First-principles data

Formula & Symmetry & Case & experiment & Method & Remark & Result \\
\hline
TaPtSe₄ & P3̄m1, trigonal & P-3m1 order with 50% unlike pairs & - & HSE06+D3(BJ) & doubtful: it includes the strain energy of another functional's geometry & energy difference ΔE with respect to the P3̄m1 arrangement having 0% dissimilar-atom pairs 81.51 meV/atom \\
CsRbReO4 & I-4 & - & - & PBEsol & without LO-TO splitting & top zone-centre optical mode 885 cm-1 \\
H₃PS₄ & Cm, monoclinic & - & - & r2SCAN+D3(BJ) & - & average volume per atom 20 Å³/atom \\
Ru₃Ga & Pm3̄m, cubic & - & - & RPA@PBEsol & doubtful: it includes the strain energy of another functional's geometry & E_form 0.1 eV atom⁻¹ \\
Ta₂Sn₃S₁₀ & P3̄m1, trigonal & on the lattice of Ta2Sn3Se10 & - & HSE06+D3(BJ) & - & calculated band gap 0.0 eV \\
Cu2CdHfSe4 & I-42m & -1% uniaxial strain along [001] & - & HSE06 & - & calculated minimum direct energy gap 2.120 eV; E_strain 0.294 meV/atom; axial stress under uniaxial loading (tensile positive) -0.342 GPa \\
LiGe₂ & R3̄m, rhombohedral & - & - & r2SCAN & doubtful & cell parameter along the c axis 13.33 Å; smallest first-neighbour distance of lithium 2.725 Å; first-shell Li bond distance (max.) 2.842 Å \\
B2 iron monoaluminide & - & - & band gap 0 eV (metallic, no gap) & AM05 & - & calculated band gap 0.0 eV \\
BaSiO3 & R-3m & - & - & BLYP & - & compression modulus 124 GPa \\
La₉Ru₂Sn₃ & P3̄m1, trigonal & - & - & PBEsol & - & DOS within ~0.4 eV of EF 0.810 states/eV per atom \\
FeGaAl & I4mm, tetragonal & at 4 GPa & - & OFR2 & - & average volume per atom 12 Å³/atom \\
Co₇In & Fm3̄m, cubic & - & - & r2SCAN & - & E_form 0.2 eV atom⁻¹ \\
MnVSe₃ & P2₁/m, monoclinic & +2.25% biaxial strain in the (001) plane, other dimensions held & - & r2SCAN & doubtful: the gap is so narrow that the bands may be crossed or inverted & calculated minimum direct energy gap 0.184 eV \\
CuAu-ordered In₀.₅Al₀.₅As & - & at 2 GPa & - & PBEsol & - & directionally averaged hole effective mass (harmonic mean) 0.132 m_e \\
ScTlTe₂O₈ & P3̄m1, trigonal & - & - & r2SCAN & doubtful & directionally averaged hole effective mass (harmonic mean) 2.342 m_e \\
Ba₂OsP₂ & I4/mmm, tetragonal & at 4 GPa & - & r2SCAN & - & magnetic moment 0.1 μB per atom \\
Cd3InTa2Pd18 & I4mm & - & - & HSE06 & - & calculated band gap 0.0 eV \\
HfFeRhAl & F4̄3m, cubic & - & - & PBEsol & - & E_form -0.8 eV atom⁻¹ \\
BaGe₃Te₄ & Pm, monoclinic & - & - & revTPSS & doubtful: it includes the strain energy of another functional's geometry & E_form -0.5 eV atom⁻¹ \\
V₃NbHf₂N₆ & P3m1, trigonal & - & - & MACE-MPA-0 (machine-learned potential) & - & lowest zone-centre optic mode frequency (negative when imaginary) 61.37 cm-1 \\
TiFe2In & P4/mmm & - & - & PBEsol & - & DOS within ~0.2 eV of EF 1.047 states/eV per atom; average Fermi velocity 1.722 10⁵ m/s; spin polarisation near the Fermi level -71.91 %; polycrystalline shear modulus in the Voigt-Reuss-Hill approximation 89.74 GPa; Young's modulus E in the Hill approximation 229.9 GPa; c11 279.8 GPa \\
B19 VPt & - & +1.2% uniaxial strain along [100] & - & MACE-MPA-0 (machine-learned potential) & - & E_strain 1.951 meV/atom; axial stress under uniaxial loading (tensile positive) 3.619 GPa \\
Zr₅NbC₅ & C2/m, monoclinic & +0.75% uniaxial strain along [001] & - & r2SCAN & - & lattice parameter a 10.39 Å; lattice parameter b 4.658 Å; cell parameter along the c axis 6.658 Å; crystal density 6.620 g/cm3; average nearest-neighbor distance 2.280 Å; smallest first-neighbour distance of carbon 2.251 Å \\
Ne (neon) & P6₃/mmc, hexagonal & at 1.5 GPa & - & PET-OMat-S+D3(BJ) (machine-learned potential) & doubtful: it relaxed to a cell whose proportions differ from the given one's by over 8% & polycrystalline shear modulus in the Voigt-Reuss-Hill approximation 14.29 GPa; Young's modulus E in the Hill approximation 36.53 GPa; c11 60.16 GPa; c12 12.74 GPa; c13 21.27 GPa; c33 28.44 GPa \\
Zn4HgSeTe4 & P1 & +1.6% biaxial strain in the (001) plane & - & HSE06 & - & calculated minimum direct energy gap 1.444 eV; E_strain 3.228 meV/atom; direction-averaged in-plane stress σip (positive for tension) 1.196 GPa \\
Ag2CdGeSeTe3 & Cm & Cm order with 50% unlike pairs & - & OFR2 & doubtful: the gap is so narrow that the bands may be crossed or inverted & calculated band gap 0.1 eV \\
MgScGa₆ & P4/mmm, tetragonal & - & - & HSE06 & - & DOS within ~0.2 eV of EF 0.379 states/eV per atom \\
InAl₃As₂Bi₂ & P3m1, trigonal & - & - & PBEsol & - & E_form -0.1 eV atom⁻¹ \\
Mo2AuSe4 & Fd-3m & - & - & r2SCAN & not the ground state & calculated band gap 0.0 eV \\
Ba₂PbO₂S₂ & P2₁/m, monoclinic & on the lattice of Ba2GeO2S2 & - & evGW0@r2SCAN & - & calculated minimum direct energy gap 2.351 eV \\
Co4Fe & R-3m & - & - & EAM (force field) & - & c44 45.55 GPa; isotropic Poisson ratio (VRH) 0.356; longitudinal wave velocity of the polycrystalline aggregate 5.214 km/s; speed of sound (shear waves, polycrystal) 2.468 km/s; elastic Debye temperature θD 369.4 K \\
HfPtSe₄ & P1, triclinic & - & - & rev-vdW-DF2 & - & E_form -0.8 eV atom⁻¹ \\